YInN2 [I-42d], on the lattice of YGaN2; HSE06; theoretical Eg^dir 3.374 eV
MgIn2O4 [Fd-3m], on the lattice of CdIn2O4; LAK; theoretical Eg^dir 2.343 eV
2H-WSe2, sheared by +2.4% between the [11-20] and [1-100] axes; GFN1-xTB (tight binding); theoretical Eg^dir 1.960 eV [measured: unstrained WSe2 (P63/mmc): smallest direct gap 1.62 eV (300 K, piezoreflectance)]
BaSbH [R3m]; PBEsol; theoretical Eg^dir 0.900 eV
RbNaSn2Cl6 [R3]; HSE06; theoretical Eg^dir 4.094 eV
SiBr3 [R-3], under 1 GPa pressure; evGW@r2SCAN; theoretical Eg^dir 7.495 eV
ScMoN3 [Ama2]; HSEsol; theoretical Eg^dir 2.222 eV
Li3Tl2Br5 [C2/m]; r2SCAN+rVV10; theoretical Eg^dir 3.848 eV
Rb3SbSe4 [I-43m]; DD-r2SCANH; theoretical Eg^dir 3.532 eV
Mg2Zn3O5 [I4/mmm], +1% biaxial strain parallel to (001); PBEsol; theoretical Eg^dir 2.627 eV [measured: Zn0.6Mg0.4O (alloy, wurtzite, P63mc): optical gap 4.35 eV (film, 298 K, direct-gap plot, excitonic edge, barrier layer, optical transmittance)]
NaLiCdTiO4 [I-4], +1.5% biaxial strain parallel to (001); HSE06; theoretical Eg^dir 5.302 eV
Na2BaSrAs2 [P-4m2]; HSE06; theoretical Eg^dir 1.745 eV; mh* (harmonic average over directions) 1.095 m_0
KLiMgS2 [I-4m2]; PBEsol; theoretical Eg^dir 3.327 eV
Sr4ZnCdBi4 [Cm], +3.6% biaxial strain in (001), no Poisson relaxation; LDA (remark: doubtful: the gap is so narrow that the bands may be crossed or inverted); theoretical Eg^dir 0.102 eV
InAl5As4Sb2 [P3m1]; SOGGA11-X; theoretical Eg^dir 1.821 eV
Mg2SeI2 [P-3m1], on the lattice of Mg2SeBr2; rev-vdW-DF2; theoretical Eg^dir 3.127 eV
SrNaN [I4mm]; PBEsol; theoretical Eg^dir 0.544 eV
GaAlN2 [Pmmn]; GW (G₀W₀@HSE06); theoretical Eg^dir 4.265 eV
YSc2AlN4 [R-3m], under 9 GPa pressure; r²SCAN; theoretical Eg^dir 1.593 eV
Ge2BiAsTe5 [Cm]; HSE06; theoretical Eg^dir 0.379 eV
SnO [Pmn21], sheared by +0.75% between the [100] and [010] axes; HSE06; theoretical Eg^dir 2.769 eV [measured: unstrained SnO (P4/nmm): smallest direct gap 2.27 eV]
RbMgN3O6 [R3], lattice parameters set to CsMgN3O6 values; PBE0; theoretical Eg^dir 5.478 eV
CIN [R3m], under 2 GPa pressure; HSE06+D3; theoretical Eg^dir 5.606 eV
GeBi2Te4 [R-3m], lattice parameters set to SnBi2Te4 values; LDA; theoretical Eg^dir 0.669 eV [measured: unstrained GeBi2Te4 (R-3m): band gap 0.18 eV]